Computed values

When HfWO5 (Pmma) is calculated with r2SCAN meta-GGA, the calculated widest band gap in the vicinity of the Fermi level is 0.345 eV and the calculated E_gap (HOMO-LUMO) is 0.345 eV.

We ran GGA-PBEsol on a boron-for-silicon substitution in ZnSiN2 (R3m) (25% B-doped) and found that its calculated widest band gap in the vicinity of the Fermi level is 1.377 eV and its calculated E_gap (HOMO-LUMO) is 0.000 eV.

When Sr substituting for K (14-fold site) in K3Au3Sb2 (R-3m) (1 in 12) is calculated with GGA-PBEsol, the calculated widest band gap in the vicinity of the Fermi level is 0.806 eV and the calculated E_gap (HOMO-LUMO) is 0.000 eV.

When neutral xenon in an interstitial position in wurtzite CdO (simulation box of 36 atoms) is calculated with HSE06 hybrid DFT, the calculated widest band gap in the vicinity of the Fermi level is 0.753 eV and the calculated E_gap (HOMO-LUMO) is 0.753 eV. Experiment gives undoped CdO (Fm-3m) a band gap of 0.84 eV (100 K, thermoreflectance).

When a neutral O vacancy (site 1 of 3) in α-BiB3O6 (C2) (30-atom cell) is calculated with PBEsol0, the calculated widest band gap in the vicinity of the Fermi level is 4.700 eV and the calculated E_gap (HOMO-LUMO) is 4.700 eV. In the lab, undoped BiB3O6 (C2) shows a band gap of 4.55 eV (single crystal).

When an indium-for-zirconium substitution (8-fold site) in Zr3GeO8 (I-42m) (1/6 substitution) is calculated with GGA-PBE (remark: doubtful: the moment doesn't fit the electron count, so bands are partly filled on this k-mesh), the calculated widest band gap in the vicinity of the Fermi level is 3.901 eV and the calculated E_gap (HOMO-LUMO) is 0.000 eV.

We ran HSE06@PBE on a neutral Ge-on-I antisite (site 2 of 2) in TlGeI3 (Cmcm) (30-atom cell) and found that its calculated widest band gap in the vicinity of the Fermi level is 0.951 eV, its calculated E_gap (HOMO-LUMO) is 0.734 eV, its total spin magnetic moment of the cell is 1 Bohr magnetons and its highest spin moment of any atom is 0.094 Bohr magnetons.

We ran HSE06+D3(BJ) on an aluminum-for-zinc substitution in wurtzite ZnS (P63mc) (1/18 substitution) and found that its calculated widest band gap in the vicinity of the Fermi level is 3.112 eV, its calculated E_gap (HOMO-LUMO) is 0.000 eV, its total spin magnetic moment of the cell is 0.999 Bohr magnetons and its highest spin moment of any atom is 0.021 Bohr magnetons. As measured, undoped ZnS (2H, P63mc) has a band gap of 3.91 eV (2 K, gap at Gamma).

We ran HSE06@PBE on neutral antisite niobium on the tantalum sublattice in Li2TaNbO6 (R3) (simulation box of 40 atoms) and found that its calculated widest band gap in the vicinity of the Fermi level is 5.496 eV and its calculated E_gap (HOMO-LUMO) is 5.496 eV.

When ordered Sn0.4Si0.6C (Cm) is calculated with PBEsol+D3, the calculated widest band gap in the vicinity of the Fermi level is 0.945 eV and the calculated E_gap (HOMO-LUMO) is 0.945 eV.

When ordered Sn0.5Ge0.5O2 (Pmn21) is calculated with HSE06+D3(BJ), the calculated widest band gap in the vicinity of the Fermi level is 2.505 eV and the calculated E_gap (HOMO-LUMO) is 2.505 eV.

We ran HSE06@PBE on a neutral W-on-Mo antisite in MoWS4 (P-6m2) (under +1.6% of biaxial strain in the (0001) plane, 24-atom cell) (remark: doubtful: the step to a band edge, which was taken from another method's bands, may not hold here) and found that its calculated widest band gap in the vicinity of the Fermi level is 1.268 eV and its calculated E_gap (HOMO-LUMO) is 1.268 eV. Experiment gives undoped MoWS4 (alloy, P63/mmc) a band gap of 1.4 eV (photoluminescence at ambient conditions).

When ordered Ga0.75Al0.25P (Pmm2) is calculated with PBE+D3(BJ), the calculated widest band gap in the vicinity of the Fermi level is 1.660 eV and the calculated E_gap (HOMO-LUMO) is 1.660 eV.

When a neutral selenium vacancy (site 1 of 2) in ordered ZnS0.5Se0.5 (R3m) (simulation box of 32 atoms) is calculated with HSE06@PBE, the calculated widest band gap in the vicinity of the Fermi level is 2.148 eV and the calculated E_gap (HOMO-LUMO) is 2.148 eV.

When a neutral chlorine vacancy (site 1 of 3) in Na6Cl5Br (C2/m) (simulation box of 36 atoms) is calculated with HSE06 hybrid DFT, the calculated widest band gap in the vicinity of the Fermi level is 4.090 eV, the calculated E_gap (HOMO-LUMO) is 0.833 eV, the total spin magnetic moment of the cell is 1 Bohr magnetons and the highest spin moment of any atom is 0.019 Bohr magnetons.

When GeTi3O8 (C222) is calculated with PBE0, the calculated widest band gap in the vicinity of the Fermi level is 4.746 eV and the calculated E_gap (HOMO-LUMO) is 4.746 eV.

When Li4AgCl5 (I4/mmm) is calculated with revPBE, the calculated widest band gap in the vicinity of the Fermi level is 1.942 eV and the calculated E_gap (HOMO-LUMO) is 1.942 eV.

We ran r²SCAN0 on 2H-WSSe (P63mc) and found that its calculated widest band gap in the vicinity of the Fermi level is 2.204 eV and its calculated E_gap (HOMO-LUMO) is 2.204 eV. In experiments on WSSe (P3m1), the optical gap is 1.89 eV (film, 1 layer, 4 K, reflectance contrast and photoluminescence).

We ran PBE+D3(BJ) on an arsenic-for-sulfur substitution (site 4 of 4) in ZrSnS4 (P3m1) (1/16 substitution) (remark: doubtful: the moment doesn't fit the electron count, so bands are partly filled on this k-mesh) and found that its calculated widest band gap in the vicinity of the Fermi level is 0.353 eV and its calculated E_gap (HOMO-LUMO) is 0.000 eV.

When a lead-for-gallium substitution in WZ GaAs (1/24 substitution) is calculated with r²SCANh (remark: doubtful: the step to a band edge, which was taken from another method's bands, may not hold here), the calculated widest band gap in the vicinity of the Fermi level is 0.602 eV and the calculated E_gap (HOMO-LUMO) is 0.000 eV. As measured, GaAs (phase not stated) has a band gap of 1.42 eV (approximate, undoped).

When β-InSe is calculated with HSE06@PBE, the calculated widest band gap in the vicinity of the Fermi level is 1.070 eV and the calculated E_gap (HOMO-LUMO) is 1.070 eV. In experiments on it, the band gap is 1.34 eV (as the energy of the lowest free exciton, at 17 K, by optical absorption, on a single crystal).

When ordered Ge0.2Si0.8 (Imma) is calculated with GFN1-xTB (tight binding), the calculated widest band gap in the vicinity of the Fermi level is 0.324 eV and the calculated E_gap (HOMO-LUMO) is 0.324 eV. As measured, Ge0.2Si0.8 (alloy, amorphous) has an optical gap of 1.62 eV (film, hydrogenated (a-Si1-xGex:H), glow discharge).

We ran PBE+D3(BJ) on SnC (P63mc) and found that its calculated widest band gap in the vicinity of the Fermi level is 1.728 eV and its calculated E_gap (HOMO-LUMO) is 1.728 eV.

We ran AM05 on an antimony-for-magnesium substitution in KMgAs (P63mc) (1/8 substitution) (remark: doubtful: the moment doesn't fit the electron count, so bands are partly filled on this k-mesh) and found that its calculated widest band gap in the vicinity of the Fermi level is 0.222 eV and its calculated E_gap (HOMO-LUMO) is 0.000 eV.